Simulation summary

rhombohedral ordered Cd₀.₂Hg₀.₈S in No. 160 by PET-OMAD-S (machine-learned potential) -> stiffness matrix element C44 12.00 GPa
tetragonal strontium lanthanum niobium oxide Sr₂LaNbO₆ in No. 123 by PBEsol (remark: doubtful: it includes the strain energy of another functional's geometry) -> ΔEf -2.73 eV atom⁻¹
rhombohedral hafnium zirconium niobium nitride HfZr₂NbN₄ in No. 160, +1.5% axial strain in the [0001] direction by PBEsol -> a-axis lattice constant 3.165 Å, unit-cell parameter c 31.55 Å, ρ 9.277 g/cm³, average nearest-neighbour interatomic distance 2.237 Å, shortest bond length from Nb to its first coordination sphere 2.218 Å, longest Nb bond length in the first coordination shell 2.247 Å
cubic intermetallic HfZr₂In in No. 225 by PET-OMat-S (machine-learned potential) -> volume 22.2 Å³ per atom
trigonal ZnCdSeTe in No. 156, +2.4% axial strain in the [112̄0] direction by PBEsol (remark: without LO-TO splitting) -> maximum zone-center phonon frequency (no LO-TO splitting) 184 cm⁻¹
zinc-blende InP in F-43m, +0.75% uniaxial strain along [110] by GW (G₀W₀@LDA) -> theoretical Eg^dir 1.119 eV; vs measured: unstrained InP (F-43m): band gap = 1.3 eV (300 K)
tetragonal NbZrCN in No. 99 by revPBE -> density of electronic states g(E) within roughly 0.4 eV on either side of the Fermi level 0.380 states/eV per atom
3C-silicon carbide, +2% biaxial strain in (001), no Poisson relaxation by PBEsol (remark: without LO-TO splitting) -> maximum zone-center phonon frequency (no LO-TO splitting) 752 cm⁻¹; vs measured: unstrained SiC (3C (zinc blende), F-43m): highest zone-centre phonon = 797.5 cm⁻¹ (292 K, FTIR reflectance)
LaCoAl4 in Pmma, -1.6% uniaxial strain along [001] by PBEsol -> density of electronic states g(E) within roughly 0.4 eV on either side of the Fermi level 0.300 states/eV per atom, total energy per atom referenced to zero strain 2.147 meV per atom, uniaxial stress (tension positive) -2.447 GPa
monoclinic niobium tungsten oxide Nb₃WO₈ in No. 12, -1.5% axial strain in the [010] direction by SevenNet-0 (machine-learned potential) (remark: doubtful: it relaxed to a cell whose proportions differ from the given one's by over 8%) -> total energy per atom referenced to zero strain 1.032 meV per atom, uniaxial stress (tension positive) -1.732 GPa
monoclinic Cr₇SbO₁₂ in No. 8 by PBE+U -> highest spin moment of any atom 3.080 Bohr magnetons
B2 ZrRu in Pm-3m by PBE -> volume 17.5 Å³ per atom; vs measured: volume = 17.16 Å³/atom (diffraction)
SnGe in I-4m2 by PBE -> density of electronic states g(E) within roughly 0.2 eV on either side of the Fermi level 0.429 states/eV per atom, average Fermi velocity 12.34 10⁵ m/s
bcc Fe in Im-3m by PBE -> bulk elastic modulus 196 GPa; vs measured: bulk modulus = 164 GPa (alpha (bcc), powder, 298 K, X-ray diffraction in diamond anvil cell)
MgZnO2 in P-4m2 by PBE -> volume 12.3 Å³ per atom
trigonal chromium manganese arsenide CrMnAs₂ in No. 164 by PBE -> density of electronic states g(E) within roughly 0.2 eV on either side of the Fermi level 0.631 states/eV per atom, average Fermi velocity 3.598 10⁵ m/s, degree of spin polarisation around EF 11.94 %, highest spin moment of any atom 2.758 Bohr magnetons
orthorhombic intermetallic LaZn₂Pt₃ in No. 65, -0.8% axial strain in the [010] direction by PBEsol -> volume 17.7 Å³ per atom
rhombohedral ordered Al₁.₅Ga₀.₅S₃ in No. 146, +2.25% axial strain in the [0001] direction by WC -> total energy per atom referenced to zero strain 4.018 meV per atom, uniaxial stress (tension positive) 3.254 GPa
tetragonal ordered Ta₀.₅Nb₀.₅N in No. 123 by PBE -> stiffness matrix element C13 147.8 GPa, stiffness matrix element C33 663.2 GPa, stiffness matrix element C44 68.05 GPa, polycrystalline Poisson's ratio ν (Hill average) 0.332, polycrystalline longitudinal sound velocity 6.439 km s⁻¹, polycrystalline transverse sound velocity 3.232 km s⁻¹
BiSc₂SbSe₄Te₂, atomically thin sheet by PBEsol -> a-axis lattice constant 4.024 Å, lattice parameter b 6.970 Å, average nearest-neighbour interatomic distance 2.793 Å, thickness t measured between outermost atomic centres 6.690 Å, shortest bond length from Se to its first coordination sphere 2.624 Å, longest Se bond length in the first coordination shell 3.042 Å
hexagonal ordered W₀.₅Mo₀.₅Ru₃ in No. 187, biaxially strained by -2% in the (0001) plane by PBEsol -> a-axis lattice constant 5.332 Å, unit-cell parameter c 4.372 Å, ρ 13.67 g/cm³, average nearest-neighbour interatomic distance 2.659 Å, shortest bond length from Ru to its first coordination sphere 2.652 Å, longest Ru bond length in the first coordination shell 2.680 Å
Ti3Pt3Ge2Si in C2221 by r2SCAN -> electron band mass 0.58 m₀
orthorhombic intermetallic Pd₃Au₃Sn₂ in No. 25, at a pressure of 12 GPa by r2SCAN -> longest Au bond length in the first coordination shell 2.948 Å, ΔV/V0 -6.733 %
hexagonal titanium chromium phosphide TiCrP in No. 189 by LDA -> density of electronic states g(E) within roughly 0.2 eV on either side of the Fermi level 0.532 states/eV per atom